With SCAN+rVV10, we obtain for GaPtGe (F-43m) a mean density of states in a window of roughly ±0.4 eV centred on EF of 0.295 states/eV per atom. Calculations on the (100) facet of Pt2PuSi2 (P4/nmm) (8.4 Å slab) with SOGGA (remark: not the ground state) yield a mean density of states in a window of roughly ±0.2 eV centred on EF of 2.171 states/eV per atom, a spin polarisation in the vicinity of the Fermi level of 81.69 % and a largest single-site spin moment (m_max) of 5.237 μ_B. With HSE06, we obtain for the (11-20) surface of Sc2AsSe (R-3m) (7.6 Å film) a computed bandgap of 0.00 eV. Calculations on Al2Ga3N3P2 (R3m) with PBEsol yield an atomic volume of 14.4 Å³ per atom. Calculations on the point defect Zn_Mo (site 2 of 2) in beta-MoMgO4 (1 of 4 replaced) with HSE06 yield a computed largest Eg near the Fermi energy of 2.268 eV, a computed gap between the highest occupied and lowest unoccupied levels of 2.268 eV, a total spin moment per cell of 4 μ_B and a largest single-site spin moment (m_max) of 1.519 μ_B. In experiments on MoMgO4 (C2/m), the optical gap is 4.97 eV (the energy at which the edge's Urbach tails converge, from 100 to 500 K, by optical absorption, on a single crystal). Calculations on a (11-20) film of PdSe2 (about 8 Å thick) with r2SCAN yield a mean density of states in a window of roughly ±0.2 eV centred on EF of 0.440 states/eV per atom. With r2SCAN-L, we obtain for In3Au5 (Cmcm) a mean density of states in a window of roughly ±0.4 eV centred on EF of 0.324 states/eV per atom. Calculations on GdVO3 (Pnma) with MACE-MPA-0 (machine-learned potential) (remark: not the ground state) yield an atomic volume of 11.9 Å³ per atom. Calculations on Ag substituting for Cu in Hf2CuAs4 (P-4m2) (1 in 4) with r2SCAN yield a mean density of states in a window of roughly ±0.4 eV centred on EF of 0.199 states/eV per atom. With PBEsol, we obtain for F substituting for N (next to 3 Mg and 3 Ta) in Mg4Ta3MnN8 (R-3m) (1 in 16) (remark: doubtful: the cell isn't fully relaxed) a substitutional energy of 0.06 eV. With PBEsol, we obtain for Ga4InP4Sb (Cm) a heat of formation of -0.28 eV atom⁻¹. Calculations on Zn2AgY3 (P4/mmm) with PET-OMAD-S (machine-learned potential) (remark: without LO-TO splitting) yield a highest-frequency Γ mode without LO–TO splitting of 147 cm⁻¹. Calculations on a (110) film of CoPt2Cu (about 8 Å thick) with HSE06 yield a mean density of states in a window of roughly ±0.2 eV centred on EF of 0.354 states/eV per atom, a spin polarisation in the vicinity of the Fermi level of -3.26 % and a largest single-site spin moment (m_max) of 2.537 μ_B. With SevenNet-l3i5+D3(BJ) (machine-learned potential), we obtain for the point defect Ge_Sn in SnSr2O4 (P42/ncm) (1 of 4 replaced) a substitutional energy of -0.11 eV. With HSE06, we obtain for Al2W2MoTa3 (I4mm) an incompressibility of 219 GPa. Calculations on the (110) facet of ZnMg2N2 (I4/mmm) (11.1 Å slab) with rev-vdW-DF2 yield an IP of 4.56 eV.